Calculated properties

monoclinic ScHf$_{5}$C$_{6}$ (space group C2/m, #12) was studied in PBEsol, where its density of states N(E) averaged over approximately E$_{F}$ ± 0.4 eV equals 0.222 states/eV per atom, its shear modulus (VRH average) equals 169.7 GPa, its Young's modulus E in the Hill approximation equals 409.6 GPa, its ν (Hill average) equals 0.207, its polycrystalline longitudinal elastic wave velocity v$_{l}$ equals 6.337 km/s and its v$_{t}$ (polycrystal) equals 3.853 km/s.

RhCuAl2 (space group Fm-3m) was studied in PBEsol, where its density of states N(E) averaged over approximately E$_{F}$ ± 0.4 eV equals 0.372 states/eV per atom.

Within r2SCAN, orthorhombic Mo$_{2}$RhPt (space group Pmm2, #25) is found to have a density of states N(E) averaged over approximately E$_{F}$ ± 0.4 eV of 0.600 states/eV per atom.

Within rMS-RPBEl, tetrataenite (NiFe) is found to have a density of states N(E) averaged over approximately E$_{F}$ ± 0.4 eV of 0.641 states/eV per atom, a spin polarization P close to the Fermi level of -49.43 % and a highest spin magnetic moment among all atomic sites of 2.774 Bohr magnetons. As measured, NiFe (alloy, Fm-3m) has an ordered moment of 2.6 μB (for Fe, neutron diffuse scattering).